First-principles data

With LDA, we obtain for Ti8C5 in R-3m (remark: doubtful: the average over energy may be far from the value at the Fermi level itself, and can even change the other way) an electronic DOS in a window of about ±0.4 eV centered on the Fermi energy of 0.528 states/eV per atom.

Calculations on the (110) surface of Ca2NH in Fd-3m (8.8 Å film) with PBEsol yield an E_vac − E_CBM of 1.40 eV.

Calculations on Ti2Ir2SiGe in P-6m2 with HSE06 yield an E_f of -0.92 eV per atom.

With r2SCAN, we obtain for vanadium replacing Zn in B1 zinc(II) oxide (12.5% V-doped) a total spin moment per cell of 2.963 μB and a maximum local spin moment of 2.377 μB.

Calculations on HfTiNiSi2 in Pmc21 with LDA (remark: doubtful: it includes the strain energy of another functional's geometry) yield an E_f of -0.81 eV per atom.

With r2SCAN, we obtain for Y replacing Ru in hexagonal Ru2B3 in P63/mmc (25% Y-doped) a lattice parameter a of 2.970 Å, a c-axis length of 13.74 Å, a ⟨d⟩ from the doped site to its 7 NNs of 2.625 Å and a ΔV_atom/V_atom of 12.04 %.

With DD-r2SCANH+SOC, we obtain for neutral antisite Sc on the Al sublattice (site 1 of 2) in orthorhombic Sc2InAl2N5 in Imm2 (supercell of 50 atoms) a calculated largest Eg near the Fermi energy of 2.696 eV and a calculated E_LUMO − E_HOMO of 2.696 eV.

Calculations on La replacing Sc in cubic Sc4Ir7Ge6 in Im-3m (substitution level 1/8) with r2SCAN yield an electronic DOS in a window of about ±0.4 eV centered on the Fermi energy of 0.370 states/eV per atom.

Calculations on a (010) slab of orthorhombic Hf5Ga in Cmmm (d_slab = 19.6 Å) with HSE06 yield a calculated band gap of 0.00 eV.

Calculations on a (11-20) slab of hexagonal SrGa5 in P6/mmm (d_slab = 11.4 Å) with vdW-DF2 yield an electron work function of 3.63 eV.

With HSE06, we obtain for wolframite-type nickel molybdate (remark: not the ground state) a calculated band gap of 2.47 eV. In the lab, it shows a band gap of 1.7 eV (polycrystal, 295 K, optical reflectance edge).

Calculations on a neutral vacancy on the As sublattice (site 3 of 4) in rhombohedral Al4B3P3As4 in R3m (supercell of 56 atoms) with PBEsol (remark: doubtful: the moment doesn't fit the electron count, so bands are partly filled on this k-mesh) yield a total spin moment per cell of 0.812 μB and a maximum local spin moment of 0.132 μB.

Calculations on a neutral Se vacancy (site 3 of 4) in Hf3PtSe8 in C2/m (36-atom cell) with HSE06+D3(BJ) yield a calculated largest Eg near the Fermi energy of 0.839 eV, a calculated E_LUMO − E_HOMO of 0.000 eV and a maximum local spin moment of 0.000 μB.

With PBEsol, we obtain for a (001) slab of monoclinic KNaZnO2 in C2/c (d_slab = 8.9 Å) a surface energy of 0.48 J/m2.

Calculations on a (100) slab of tetragonal MgSc2Sn2 in P4/mbm (d_slab = 11.1 Å) with r2SCAN yield an electron work function of 3.36 eV.

With OFR2, we obtain for a thin film exposing the (110) face of Sr4RhAg2 (~13 Å thick, indexed on the ordered crystal's axes) an electronic DOS in a window of about ±0.2 eV centered on the Fermi energy of 0.666 states/eV per atom.

Calculations on monoclinic GaAl2P2Sb in Cm with PBEsol yield an E_f of -0.34 eV per atom.

Calculations on Al13Ge2P10Sb5 in P1 (close pair) with r2SCAN (remark: doubtful: the reference from which the result counts may be unsound) yield a defect pairing energy (negative when pairing is favourable) of 0.262 eV.

With rVV10, we obtain for a (101) slab of tetragonal Ni2TlSe2 in I4/mmm (d_slab = 11.0 Å) an electron work function of 4.94 eV.

With LDA, we obtain for a (100) slab of orthorhombic Cd3Zn2S5 in Imm2 (d_slab = 5.9 Å) an E_vac − E_CBM of 3.94 eV.

With MACE-MPA-0 (machine-learned potential), we obtain for neutral antisite Au on the Ca sublattice in cubic Ca3YAu4 in Im-3m (32-atom cell, chemical potentials of the pure elements) a ΔEf of 1.02 eV.

With HSE06, we obtain for the (001) surface of HfTe2Cl2 in C2/m (12.9 Å film) a VBM depth below vacuum of 5.50 eV.

Calculations on Hg2Zn3S4Se in I-4m2 with HSE06 yield an atomic volume of 22.9 Å³ per atom.

Calculations on Se replacing As in trigonal In2AlN2As in P3m1 (substitution level 1/4) with r2SCAN yield a lattice parameter a of 3.687 Å, a c-axis length of 9.070 Å, a ⟨d⟩ from the doped site to its 4 NNs of 2.517 Å and a ΔV_atom/V_atom of 0.908 %.